First-principles data

formula & space group & case & measured & method & remark & result \\
\hline
MoWTa$_{2}$ & Fm$\bar{3}$m & - & - & SCAN & - & density of states within about 0.2 eV of the Fermi level 0.642 states/eV per atom; mean Fermi velocity 7.394 10⁵ m/s \\
hexagonal vanadium diboride & - & - & volume 7.82 Å³/atom (diffraction) & TM & - & volume 7.7 Å³/atom \\
In$_{5}$PtZr & P4/mmm & - & - & DFT-PBEsol & - & bulk modulus 92 GPa \\
GaAl$_{2}$K$_{3}$Sb$_{3}$H$_{3}$ & Cm & - & - & DFT-r2SCAN & - & highest zone-centre vibration of the computed cell 1603 cm⁻¹; energy of mixing from KAlSbH and KGaSbH in the R3m structure 1.595 meV/atom \\
ZrAg$_{2}$Cl$_{6}$ & R$\bar{3}$ & (0001) biaxial strain, ε = -1% & - & rVV10 & - & lowest optical phonon at the zone centre (negative if imaginary) 29.83 cm⁻¹ \\
AuNb$_{7}$ & P4/mmm & 16 GPa & - & DFT-HSE06 & - & density of states within about 0.2 eV of the Fermi level 0.608 states/eV per atom \\
Y$_{4}$Te$_{3}$SeS$_{3}$ & C2 & - & - & TM & doubtful & hole mass (harmonic mean over directions) 0.639 m_e \\
sodium hexafluorostannate & P$\bar{3}$1m & - & - & AM05 & - & mean electronic relative permittivity 1.983; long-wavelength refractive index (mean over directions) 1.408; birefringence (extraordinary less ordinary index) 0.003 \\
Sr$_{2}$SI$_{2}$ & R$\bar{3}$m & - & - & rVV10 & - & hole mass (harmonic mean over directions) 0.608 m_e; shear modulus (Hill average) 11.96 GPa; Young's modulus (Hill average) 30.42 GPa; elastic constant C11 46.27 GPa; elastic constant C12 13.43 GPa \\
Y$_{4}$Se$_{3}$STe$_{2}$ & C2 & - & - & r2SCAN+SOC & - & formation energy -2.07 eV/atom \\
silver iron sulfide & I$\bar{4}$ & - & - & r2SCAN+rVV10 & - & net magnetic moment 0.00 μB/atom \\
K3GaP2O8 & C2/m & - & - & DFT-r2SCAN & - & lowest optical phonon at the zone centre (negative if imaginary) 71.18 cm⁻¹; mean electronic relative permittivity 2.660; long-wavelength refractive index (mean over directions) 1.631 \\